cubic SnW3C (Pm-3m) by RPBE (remark: doubtful: it includes the strain energy of another functional's geometry) → formation energy 0.4 eV/atom
LiAg2 (P-3m1) by optB88-vdW → formation energy -0.1 eV/atom
monoclinic CoFe7 (C2/m) by MACE-MPA-0 (machine-learned potential) → shear modulus (Hill average) 99.71 GPa, Young's modulus (Hill average) 258.9 GPa, Poisson's ratio (Hill average) 0.298, longitudinal speed of sound in a polycrystal 6.629 km/s, transverse speed of sound in a polycrystal 3.555 km/s, elastic Debye temperature 518.6 K
trigonal Al3Ga2InN6 (P3m1), (11-20) plane strained biaxially by -1.6% by GGA-PBEsol → volume 11 Å³/atom
tetragonal tungsten trioxide (P4/nmm) by rev-vdW-DF2 (remark: without LO-TO splitting) → highest zone-center phonon frequency 1049 cm-1
monoclinic ordered Mg0.5Zn0.5O (C2/c) by MACE-MPA-0 (machine-learned potential) → formation energy -2.1 eV/atom
GaAlSb2 (Cm) by GGA-PBE → lattice constant a 14.57 Å, lattice constant b 4.396 Å, lattice constant c 7.607 Å, density 4.710 g/cm³, mean distance to the nearest neighbour 2.689 Å, β of the conventional cell 100.1 °
orthorhombic beryllium aluminate (Pnma) by GGA-PBE → volume 8 Å³/atom; vs measured: volume = 8.12 Å³/atom (298 K, diffraction)